Computed values

## Np₂KO₇ [Cmcm]
r2SCAN meta-GGA results
formation energy per atom: -2.63 eV per atom

## GdRb₂Cl₅ [Cmcm]
r2SCAN+rVV10 results
remark: the magnetic order is undecided
net magnetic moment μ: 0.88 μB/atom

## Ni₂NdO₄ [I4₁/a]
DFT (PBE) results
remark: 4f moments left out
largest local moment: 0.41 μB
net magnetization: 0.14 T
magnitude of the spin polarisation P at the Fermi energy: 100 %
energy of the lowest non-ferromagnetic order relative to the ferromagnetic state: 13 meV per magnetic atom

## NiGdP [I4₁md]
r2SCAN meta-GGA results
K0: 130 GPa

## Zn₃Sc₂Li₇ [P4/mmm]
DFT (PBE) results
net magnetic moment μ: 0.00 μB/atom

## Ni₃Zr₃Sb₄ [I4̄3d]
r2SCAN meta-GGA results
volume: 18.8 Å^3/atom
measured: volume = 18.60 Å³/atom (295 K, diffraction)

## magnesium thioaluminate (MgAl₂S₄) [I4̄]
an optimally tuned hybrid (PBE-based) results
computed Eg^dir − Eg (optimally tuned hybrid): 0.10 eV
tuned short-range Fock exchange fraction α: 38.0 %
spread of the Wannier function used for tuning: 1.90 Å²

## PdF4 [Cmce]
r2SCAN meta-GGA results
volume: 12.3 Å^3/atom
measured: PdF4 (Fdd2): volume = 12.57 Å³/atom (diffraction)

## GdReO4Br2 [Cmcm]
r2SCAN+rVV10 results
volume: 27.4 Å^3/atom

## NbTlOCl₄ [C2]
r2SCAN+rVV10 results
calculated density: 4.53 g/cm3
formation energy with respect to competing phases: -9 meV/atom
atomization energy per atom: 4.26 eV per atom

## cobalt tetrafluoride (CoF₄) [I4̄3m]
r2SCAN meta-GGA results
largest local moment: 3.15 μB
net magnetization: 0.74 T
energy of the lowest non-ferromagnetic order relative to the ferromagnetic state: 6 meV per magnetic atom

## CaSr₂F₆ [I4/mmm]
DD-r2SCANH with spin-orbit coupling results
computed VBM–CBM gap: 12.37 eV

## Pt₅Li₄O₁₂ [C2/c]
r2SCAN meta-GGA results
volume: 11.2 Å^3/atom

## Sr₂KPCl₂ [P3̄m1]
r2SCAN meta-GGA results
formation energy per atom: -2.04 eV per atom

## CaMnIrO6 [Fdd2]
r2SCAN meta-GGA results
net magnetic moment μ: 0.00 μB/atom

## SiHS [P2₁/c]
r2SCAN meta-GGA results
formation energy per atom: -0.37 eV per atom

## Ga₃Ni₅ [Cmmm]
r2SCAN meta-GGA results
formation energy per atom: -0.36 eV per atom

## ordered CrI₁.₅Cl₁.₅ [P1]
r2SCAN+rVV10 results
largest local moment: 2.81 μB
net magnetization: 0.30 T
energy of the lowest non-ferromagnetic order relative to the ferromagnetic state: 3 meV per magnetic atom

## MoLi₆KO₆ [R3̄m]
r2SCAN meta-GGA results
remark: the magnetic order is undecided
net magnetic moment μ: 0.07 μB/atom

## SnI₂F₂ [Cmce]
r2SCAN+rVV10 results
volume: 28.4 Å^3/atom

## Co2OCl2 [P-3m1], start: HSE06
spin-polarised G0W0 from HSE06 results
HSE06+G0W0 offset of the lowest empty d level above the conduction band minimum: 0.00 eV

## SnIn₅Np₂ [Pbam]
r2SCAN meta-GGA results
calculated density: 9.57 g/cm3
formation energy with respect to competing phases: -31 meV/atom
atomization energy per atom: 3.42 eV per atom
N(EF): 0.46 per eV per atom

## yttrium oxyfluoride (YOF) [R3̄m], no spin
HSE06+D3 results
computed lowest direct bandgap: 6.69 eV
calculated density: 5.18 g/cm3
measured: YOF (rhombohedral, R-3m): density = 5.23 g/cm³ (powder, X-ray density, X-ray diffraction)

## Al₆Fe₃Nb [Pmm2]
r2SCAN meta-GGA results
formation energy per atom: -0.22 eV per atom